Simulation summary

[HSEsol] CrMnSb2O8 in Cmmm, +2.25% shear strain between [010] and [100]: total magnetic moment per atom = 0.58 μB/atom
[HSE06] BaNi4O8 in R-3m: total magnetic moment per atom = 0.15 μB/atom
[HSE06] CsRbNiI5 in Imm2: total magnetic moment per atom = 0.12 μB/atom
[optPBE-vdW] CoPt2 in I41/amd, spins ferromagnetic: total magnetic moment per atom = 0.83 μB/atom
[r2SCAN] Co₃Mn₂Si in Cmmm, +3% (001) biaxial strain: total magnetic moment per atom = 1.58 μB/atom
[rev-vdW-DF2] manganese disulfide in R3̄m: total magnetic moment per atom = 0.94 μB/atom
[HSE06] BiAgCuF₈ in Cm, uniaxial strain ε = -1.5% along [100]: total magnetic moment per atom = 0.09 μB/atom
[r2SCAN] Al₂Co₃Mn in P3̄m1, +3% [0001] uniaxial strain, lateral dimensions fixed: total magnetic moment per atom = 0.75 μB/atom
[LDA] CdI2-type iron(II) bromide in P3̄m1, 120° spiral magnetic order: total magnetic moment per atom = 0.00 μB/atom [lab value: FeBr2 (P-3m1): saturation moment per atom 1.416 μB (in a saturating field, 4.2 K, magnetization above the metamagnetic transition at 3.15 T)]
[TPSS] NiFeF₆ in R3̄: total magnetic moment per atom = 0.75 μB/atom
[AM05] CoRuMoNb in F4̄3m, uniaxial strain ε = -1.2% along [111]: total magnetic moment per atom = 0.14 μB/atom
[r2SCAN] CrAsSe in Pca2₁, AFM ↑↓↑↓: total magnetic moment per atom = 0.00 μB/atom
[PBEsol+SOC] Co₂TiP₂ in I4/mmm: total magnetic moment per atom = 0.16 μB/atom
[PBEsol] Ag2Cr2SnS6 in C2/m, C2/m order with 33% unlike pairs: total magnetic moment per atom = 0.52 μB/atom
[r2SCAN] Al₃Ag₄Co in R3m, ferromagnetic: total magnetic moment per atom = 0.12 μB/atom
[BLYP] Cu₃Cr in Pm3̄m (remark: not the ground state): total magnetic moment per atom = 1.05 μB/atom
[LAK] CuIr₆Fe in P4/mmm, uniaxial strain ε = -2.4% along [110]: total magnetic moment per atom = 0.73 μB/atom
[r2SCAN+rVV10] VLiBr₄ in P2/m, FM configuration: total magnetic moment per atom = 0.33 μB/atom
[rev-vdW-DF2] AgTi in Pm3̄m: total magnetic moment per atom = 0.48 μB/atom
[r2SCAN] Zn₃CrSe₄ in P4̄3m, opposite spins on successive (001) layers: total magnetic moment per atom = 0.00 μB/atom
[rev-vdW-DF2] 1T-VTe2 in P-3m1, -1.5% biaxial strain in the (0001) plane: total magnetic moment per atom = 0.22 μB/atom
[r2SCAN] Cu₂Ni₉Fe in P4/mmm: total magnetic moment per atom = 0.72 μB/atom
[r2SCAN] FeY₂C in Immm, +1% (001) biaxial strain: total magnetic moment per atom = 0.39 μB/atom
[r2SCAN] ReCaF₆ in R3̄, uniaxial strain ε = -2.4% along [0001] (remark: doubtful: it relaxed to a cell whose proportions differ from the given one's by over 8%): total magnetic moment per atom = 0.38 μB/atom